DFT results

At the DFT-r2SCAN level, Nb3Ru (space group Fm-3m) shows a formation energy per atom of -0.2 eV/atom. According to DFT (LDA), hexagonal BaAuO2 (space group P6_3/mmc) has a density of states N(E) averaged over approximately EF ± 0.2 eV of 1.507 states/eV per atom. When Bi4Te3 (R-3m) at ambient pressure is measured, the volume is 34.22 Å³/atom (diffraction). According to rVV10, pilsenite (Bi4Te3) (at 1.5 gigapascals) has a volume of 35 Å3/atom. According to r2SCAN+D3(BJ), tetragonal NaLiCdTiO4 (space group I-4) has a calculated band-gap energy of 3.4 eV. At the DFT-PBEsol level, tetragonal CsLiI2 (space group P4/nmm) shows a volume of 40 Å3/atom. According to SevenNet-l3i5 (machine-learned potential), monoclinic HgSnSTe (space group C2/m) (remark: without LO-TO splitting) has an ω_max(Γ) of 150 cm⁻¹. At the HSE06+D3(BJ) level, monoclinic BiInSb2Se6 (space group Cm) shows a calculated minimum vertical band gap of 1.159 eV. According to DFT-r2SCAN, tetragonal TaGa2Al (space group I4/mmm) has a basal-plane ρλ of 72.69 10⁻¹⁶ Ω m² and a ρλ along the c-axis of 27.73 10⁻¹⁶ Ω m².